In the lab, TiBr4 (Pa-3) shows a volume of 35.67 Å³/atom (diffraction). At the PBE+D3(BJ) level, titanium(IV) bromide (#15) shows a cell volume per atom of 29.0 Å³ per atom.